HfReS₂Te₂ (No. 44), under biaxial strain of -1% in the (001) plane | PBE | lattice parameter along the a axis: 6.823 angstrom | b: 8.075 angstrom | lattice parameter c: 10.81 angstrom | crystallographic density Dx: 7.629 g/cm³ | average nearest-neighbor distance: 2.545 angstrom | shortest Hf–X distance (X in the first shell): 2.438 angstrom
AlBN₂ (No. 8), +4.5% axial strain in the [010] direction | PBEsol | lattice parameter along the a axis: 11.19 angstrom | b: 2.787 angstrom | lattice parameter c: 4.872 angstrom | crystallographic density Dx: 3.092 g/cm³ | average nearest-neighbor distance: 1.599 angstrom | shortest Al–X distance (X in the first shell): 1.857 angstrom
Co₄InTl (No. 187), 2 GPa | LDA | lattice parameter along the a axis: 4.261 angstrom | lattice parameter c: 5.012 angstrom | crystallographic density Dx: 11.70 g/cm³ | average nearest-neighbor distance: 2.455 angstrom | shortest Co–X distance (X in the first shell): 2.444 angstrom | maximum distance from Co to its first-shell neighbors: 2.775 angstrom
TiS₂ (No. 164), +1.5% axial strain in the [11-20] direction | PBE+D3(BJ) | lattice parameter along the a axis: 3.362 angstrom | lattice parameter c: 5.499 angstrom | crystallographic density Dx: 3.425 g/cm³ | average nearest-neighbor distance: 2.405 angstrom | shortest S–X distance (X in the first shell): 2.405 angstrom | maximum distance from S to its first-shell neighbors: 2.417 angstrom; vs measured: unstrained TiS2 (C6, P-3m1): density 3.27 g/cm³; unstrained TiS2 (CdI2 type, P-3m1): a = 3.405, c = 5.687 Å
CdSnO₃ (No. 12), under biaxial strain of -2% in the (010) plane | PBE | lattice parameter along the a axis: 13.69 angstrom | b: 3.381 angstrom | lattice parameter c: 6.368 angstrom | crystallographic density Dx: 6.524 g/cm³ | average nearest-neighbor distance: 2.057 angstrom | shortest Cd–X distance (X in the first shell): 2.145 angstrom; vs measured: unstrained CdSnO3 (perovskite type, Pnma): density 7.615 g/cm³ (X-ray cell volume)
CaPbZr2O6 (Pmm2) | r2SCAN | lattice parameter along the a axis: 4.075 angstrom | b: 8.199 angstrom | lattice parameter c: 4.310 angstrom | crystallographic density Dx: 6.061 g/cm³ | average nearest-neighbor distance: 2.114 angstrom
tetragonal BaTiO3 (P4mm), -2% biaxial strain in the (001) plane | PBEsol | lattice parameter along the a axis: 3.880 angstrom | lattice parameter c: 4.160 angstrom | crystallographic density Dx: 6.182 g/cm³ | average nearest-neighbor distance: 2.062 angstrom | shortest Ti–X distance (X in the first shell): 1.830 angstrom | maximum distance from Ti to its first-shell neighbors: 2.330 angstrom; vs measured: unstrained BaTiO3 (perovskite, P4mm): density 6.02 g/cm³; unstrained BaTiO3 (tetragonal, P4mm): a = 3.995, c = 4.034 Å (phase stable 278-393 K)
NiMn (P4/mmm) | PBEsol | lattice parameter along the a axis: 2.476 angstrom | lattice parameter c: 3.572 angstrom | crystallographic density Dx: 8.614 g/cm³ | average nearest-neighbor distance: 2.476 angstrom; vs measured: a = 2.61, c = 3.49 Å (diffraction)
CoB (Pnma), +2% uniaxial strain along [100] | PBEsol | lattice parameter along the a axis: 5.179 angstrom | b: 3.028 angstrom | lattice parameter c: 3.863 angstrom | crystallographic density Dx: 7.647 g/cm³ | average nearest-neighbor distance: 1.951 angstrom | shortest Co–X distance (X in the first shell): 2.071 angstrom; vs measured: CoB (Pnma): a = 5.25, b = 3.042, c = 3.956 Å (powder X-ray diffraction, on the paper's own axes); unstrained CoB (Pnma): density 7.25 g/cm³ (291 K)
WFe (No. 65), under biaxial strain of -1.2% in the (001) plane | PBEsol | lattice parameter along the a axis: 3.091 angstrom | b: 4.138 angstrom | lattice parameter c: 4.120 angstrom | crystallographic density Dx: 15.10 g/cm³ | average nearest-neighbor distance: 2.576 angstrom | shortest W–X distance (X in the first shell): 2.576 angstrom
In₄Se₃S (No. 8) | PBE+D3(BJ) | lattice parameter along the a axis: 16.67 angstrom | b: 3.999 angstrom | lattice parameter c: 6.923 angstrom | crystallographic density Dx: 5.291 g/cm³ | average nearest-neighbor distance: 2.615 angstrom | lattice angle β of the conventional cell: 97.91 °
CeAgCuGe₂ (No. 119), under biaxial strain of +0.5% in the (001) plane | PBE | lattice parameter along the a axis: 4.267 angstrom | lattice parameter c: 10.65 angstrom | crystallographic density Dx: 7.828 g/cm³ | average nearest-neighbor distance: 2.667 angstrom | shortest Ge–X distance (X in the first shell): 2.471 angstrom | maximum distance from Ge to its first-shell neighbors: 2.566 angstrom